Computed values

Within MS-PBEl, Heusler ZrRu2Sn ((001) plane strained biaxially by +0.5%) (remark: doubtful: so small a gap may close between the k-points) is found to have a calculated band gap of 0.1 eV.
Within HSE06, AuIn2 [Fm-3m, cubic] (ε_[110] = +0.75%, uniaxial) is found to have a calculated band gap of 0.0 eV. Measurements on unstrained AuIn2 (Fm-3m) find a band gap of 0 eV (a metal, no gap).
Within r2SCAN, Cd2MgSTe2 [I-4m2, tetragonal] is found to have a calculated band gap of 1.6 eV.
Within PBEsol, antifluorite Mg2Si (ε_[001] = -2.4%, uniaxial) is found to have a calculated band gap of 0.0 eV. As measured, unstrained Mg2Si (cubic, Fm-3m) has a band gap of 0.77 eV.
Within HSE06, PtSe2 [Fd-3m, cubic] (in the PtS2 lattice) is found to have a calculated band gap of 0.8 eV. Experimentally, PtSe2 (1T, P-3m1) has a band gap of 0.62 eV (film, bilayer, scanning tunneling spectroscopy).
In3GaP3Bi [Pmm2, orthorhombic] was studied in MS0, where its calculated band gap equals 0.0 eV.
Sn2Si3Ge5 [R3m, rhombohedral] (+0.75% shear, axes [0001] and [1-100]) was studied in r2SCANh, where its calculated band gap equals 0.5 eV.
Within r2SCAN, Ga2Te5 [I4/m] is found to have a calculated band gap of 1.3 eV. In the lab, Ga2Te5 (I4/m) shows a smallest direct gap of 1.36 eV (film, optical absorption corrected for scattering).